Calculated properties

r2SCAN+U predicts that ZnV2O(PO4)2 in Pnma, orthorhombic has a bulk modulus of 82 GPa.

r2SCAN meta-GGA predicts that MnAl2 in Cmcm, orthorhombic has a reflectance (450 nm) of 56 %, a reflectance (550 nm) of 55 %, a reflectance (633 nm) of 60 % and a reflectance (650 nm) of 60 %.

r2SCAN meta-GGA predicts that RbLiRe2O8 in C2/m, monoclinic has an energy above hull of 48 meV/atom, a cohesive energy of 5.32 eV/atom, a density of 4.71 g/cm³ and a formation energy with spin-orbit coupling of -1.965 eV/atom.

r2SCAN meta-GGA predicts that Mn2IrSi in F-43m, cubic has a unscreened plasma energy of free electrons of 3.17 eV, a lowest plasmon of 19.51 eV, a sunlight absorbed by an opaque piece of 48 %, a daylight through a 10 nm film of 23 % and a mean interband ε2 from 800 to 2500 nm of 28.

r2SCAN+rVV10 predicts that Sr4SnSe5 in I4, tetragonal has a shear modulus of 27.7 GPa, a Young's modulus of 68.9 GPa, a Poisson ratio of 0.24, a density of 4.78 g/cm³, a hydrostatic bulk modulus of 44.9 GPa and a universal anisotropy index of 1.1.

r2SCAN meta-GGA gives Sc2SbO in Pmmn, orthorhombic a unscreened plasma energy of free electrons of 3.39 eV, a least unscreened plasma energy over polarisations of 0.88 eV, a lowest plasmon of 13.97 eV, a sunlight absorbed by an opaque piece of 57 %, a daylight through a 10 nm film of 40 % and a width of hyperbolic range of 0.43 eV.

r2SCAN+U predicts that MnH2CPO6 in C2/m, monoclinic has a field gradient Vzz (Mn) of 3.35 ×10²¹ V/m², a field gradient's asymmetry (Mn) of 0.22, a quadrupole coupling size (Mn) of 26.8 MHz, a highest NQR line (Mn) of 7.95 MHz, a field gradient Vzz (H) of 2.95 ×10²¹ V/m² and a field gradient's asymmetry (H) of 0.10.

r2SCAN meta-GGA gives Sc3Ni2Sn4 in C2/m an interband ε2 (0.5 eV) of 37, an interband ε2 (0.75 eV) of 33, an interband ε2 (1 eV) of 25, an interband ε2 (1.25 eV) of 25, an interband ε2 (1.5 eV) of 20 and an interband ε2 (2 eV) of 18.

r2SCAN meta-GGA gives Ba2Pt4InAs3 in P-4m2, tetragonal an interband ε2 (3 eV) of 8.5 and an interband ε2 (5 eV) of 7.1.

r2SCAN meta-GGA predicts that Hf3MnCo2 in P4/mmm, tetragonal has a resistivity times mean free path along worst axis of 15.1 ×10⁻¹⁶ Ω m² and a spin polarisation of current of 30 %.

r2SCAN meta-GGA predicts that ScCuAu4Al2 in R-3m, rhombohedral has a plasma frequency of 5.78 eV, a rms Fermi velocity of 7.65 ×10⁵ m/s, a resistivity times mean free path of 11.6 ×10⁻¹⁶ Ω m², a lowest plasma frequency of 5.40 eV, a highest plasma frequency of 5.97 eV and a resistivity times mean free path along best axis of 11.0 ×10⁻¹⁶ Ω m².

r2SCAN shifted to the HSE06 gap predicts that NaBa3RuO6 in R-3c, rhombohedral has an onset of direct absorption at 1 per μm of 2.95 eV, a theoretical onset above band gap of 0.02 eV, an onset of direct absorption at 10 per μm of 3.00 eV, a direct absorption at 589 nm of 0.00 per μm and an efficiency of an ideal solar cell 0.5 μm thick by direct absorption of 3.8 %.

r2SCAN meta-GGA gives Ca3Ni2Ge4 in C2/m, monoclinic a plasma frequency of 3.88 eV, a rms Fermi velocity of 5.51 ×10⁵ m/s, a resistivity times mean free path of 19.3 ×10⁻¹⁶ Ω m², a lowest plasma frequency of 1.68 eV, a highest plasma frequency of 5.25 eV and a resistivity times mean free path along best axis of 11.1 ×10⁻¹⁶ Ω m².

r2SCAN meta-GGA gives SrRhSi2 in R-3m, rhombohedral a formation energy of -0.70 eV/atom.

r2SCAN shifted to the HSE06 gap gives Rh3InSnS2 in R-3m a refractive index at 589 nm (across c) of 2.69 and a refractive index at 589 nm (along c) of 3.22.

r2SCAN meta-GGA gives CeTcAsN in P4/nmm, tetragonal an interband ε2 (3 eV) of 14 and an interband ε2 (5 eV) of 7.2.

r2SCAN meta-GGA predicts that Pd2Pt2Au3 in C2/m, monoclinic has a states at Fermi level with spin-orbit coupling of 0.67 per eV per atom.

r2SCAN+rVV10 gives Sc(HCO2)3 (scandium(III) formate) in R-3c, rhombohedral a bulk modulus of 25 GPa.

r2SCAN meta-GGA gives RbB3O5 (rubidium triborate) in P212121, orthorhombic an elastic constant (C11) of 33.2 GPa, an elastic constant (C12) of 2.9 GPa, an elastic constant (C13) of 25.2 GPa, an elastic constant (C22) of 80.4 GPa, an elastic constant (C23) of 13.0 GPa and an elastic constant (C33) of 37.4 GPa.

HSE06 hybrid DFT predicts that TlP2IO8 in C2/m has a theoretical band gap of 3.54 eV.

r2SCAN meta-GGA gives AgPdF6 in Cc, monoclinic a volume of 13.1 Å³/atom. When AgPdF6 (P-1) is measured, the volume is 13.19 Å³/atom (diffraction).

r2SCAN meta-GGA gives Cs2Mg3ScF12 in R-3m, rhombohedral a theoretical whole band gap of the insulating spin of 7.90 eV.

r2SCAN meta-GGA gives Sr2Pt3In5 in Cmc21, orthorhombic a resistivity times mean free path along worst axis of 44.6 ×10⁻¹⁶ Ω m².

r2SCAN meta-GGA predicts that Fe4CoB2P in I4/mcm, tetragonal has a log moment slope with log volume of 1.48 and a hydrostatic bulk modulus of 206 GPa.

r2SCAN meta-GGA gives TaPtZn in P-62m a colour CIELAB (L*) of 79, a colour CIELAB (a*) of -1, a colour CIELAB (b*) of -1 and a colour CIELAB (C*) of 1.

r2SCAN meta-GGA gives LuNi4P2 in P42/mnm, tetragonal a plasma frequency of 2.74 eV, a rms Fermi velocity of 2.33 ×10⁵ m/s, a resistivity times mean free path of 17.1 ×10⁻¹⁶ Ω m², a lowest plasma frequency of 2.50 eV, a highest plasma frequency of 3.17 eV and a resistivity times mean free path along best axis of 13.0 ×10⁻¹⁶ Ω m².

r2SCAN meta-GGA predicts that BaAgIn2Ge in I4mm has an electrons per atom (filled shells, In 5p) of 2.2, a band centre from the Fermi level (filled shells, In 5p) of -3.20 eV, an electrons per atom (filled shells, Ge 4s) of 1.5, a band centre from the Fermi level (filled shells, Ge 4s) of -8.35 eV, an electrons per atom (filled shells, Ge 4p) of 3.2 and a band centre from the Fermi level (filled shells, Ge 4p) of -2.58 eV.

r2SCAN+rVV10 predicts that RbKPb2As2 in P3m1, trigonal has a hole mass (in the ab plane) of 0.64 m_e and a hole mass (along c) of 0.27 m_e.

r2SCAN meta-GGA gives BiZnF6 in R-3, rhombohedral a formation energy of -2.32 eV/atom.

r2SCAN+rVV10 predicts that CeHBr2 in R3m, rhombohedral has an electron density of states mass of 39 m_e, an effective density of conduction states at 300 K of 6.1e+21 per cm³, a distance to the next conduction band of its spin of 0.00 eV, a hole density of states mass of 21 m_e, an effective density of valence states at 300 K of 2.4e+21 per cm³ and a distance to the next valence band of its spin of 0.00 eV.

r2SCAN meta-GGA gives LaNi4Ag in F-43m, cubic a volume of 14.8 Å³/atom.

r2SCAN meta-GGA gives CoNi2 in C2/m, monoclinic a mean Bader basin volume (Co) of 10.3 Å³ and a mean Bader basin volume (Ni) of 10.7 Å³.